First-principles data

[r2SCAN meta-GGA] ZrNiGe2 (P4/nmm): E_f = -0.6 eV per atom
[r2SCAN meta-GGA] BiNi2InO6 (R3): E_f = -1.3 eV per atom
[r2SCAN meta-GGA] BaCuSi2O6 (I4/mmm): E_f = -2.7 eV per atom
[r2SCAN meta-GGA] In3PTe3 (Pmn21): E_f = -0.4 eV per atom
[r²SCAN+rVV10] FeSi2 (Cmce): E_f = -0.3 eV per atom [experiment: formation enthalpy -19.4 kcal/mol (β-lebeauite, 298 K)]
[r2SCAN meta-GGA] Zr2Ni2In (P4/mbm): E_f = -0.5 eV per atom
[r²SCANh] Rb12Li5AuAl6H36 (R-3), no spin: E_f = -0.3 eV per atom
[HSE06 hybrid DFT] In10Sn2O19 (Cmc21): E_f = -1.5 eV per atom
[DFT (PBEsol)] Th5Tc3 (P63/mcm): E_f = -0.1 eV per atom
[r²SCAN+rVV10] La4ON2 (R-3m): E_f = -1.8 eV per atom
[HSE06+D3] CdZn3Te4 (P-43m): E_f = -0.5 eV per atom
[r2SCAN meta-GGA] ZrNbP (Pnma): E_f = -1.2 eV per atom
[DFT-LDA] LaPdIn2 (Cmcm): E_f = -0.7 eV per atom
[r²SCAN+rVV10] RbIr2Sb2 (I4/mmm): E_f = -0.3 eV per atom
[r²SCAN+rVV10] TlIn5Se7 (P21/m): E_f = -0.7 eV per atom
[r2SCAN meta-GGA] Er5Ge3C (P63/mcm): E_f = -0.9 eV per atom
[r2SCAN meta-GGA] Ba2Sn3S8 (C2/m): E_f = -1.1 eV per atom
[r2SCAN meta-GGA] Ga8BiAs7 (F-43m): E_f = -0.4 eV per atom
[r²SCAN+rVV10] antiperovskite Ca3BiN (Pm-3m), no spin: E_f = -1.3 eV per atom
[r2SCAN meta-GGA] Nb2PdIn (I4/mmm): E_f = -0.2 eV per atom
[r²SCAN+D4] ZrS3 (P21/m): E_f = -1.4 eV per atom [experiment: formation enthalpy -619.8 kJ/mol, or -1.606 eV/atom (powder, assessed value from Chemical Thermodynamics of Zirconium)]
[r2SCAN meta-GGA] HfPt12Sn3 (P4/mmm): E_f = -0.6 eV per atom
[r²SCAN+rVV10] Sc2TaN3 (Pnma): E_f = -2.0 eV per atom
[r²SCAN+rVV10] CaBi2Te4 (R-3m): E_f = -0.7 eV per atom
[r²SCAN+rVV10] inverse perovskite Sr3SnO: E_f = -1.7 eV per atom
[r²SCAN+rVV10] Bi8NiGe7Se20 (P3m1): E_f = -0.3 eV per atom
[r²SCAN+rVV10] V2Pd5Pt5 (C2/m): E_f = -0.3 eV per atom
[r²SCAN+rVV10] Mg5Ta3N8 (R-3m): E_f = -1.4 eV per atom
[r²SCAN+rVV10] AgBi2Te4 (R-3m): E_f = -0.2 eV per atom
[r²SCAN+U] Li2CoSiO4 (Pmn21): E_f = -2.4 eV per atom
[r2SCAN meta-GGA] La3Te2S (P-3m1): E_f = -2.0 eV per atom
[r2SCAN meta-GGA] CoAl2Si2 (C2/m): E_f = -0.2 eV per atom